Task: estimate the PET-OMat-S+D3(BJ) (machine-learned potential) result for Be3ZnS2Te2 (R3m).
Answer: atomic volume 19 Å3/atom

Q: What does PET-MAD-S 1.6+D3(BJ) (machine-learned potential) give for FeOCl-type TiNBr?
A: The atomic volume is 18 Å3/atom.
In experiments on it, the volume is 18.26 Å³/atom (diffraction).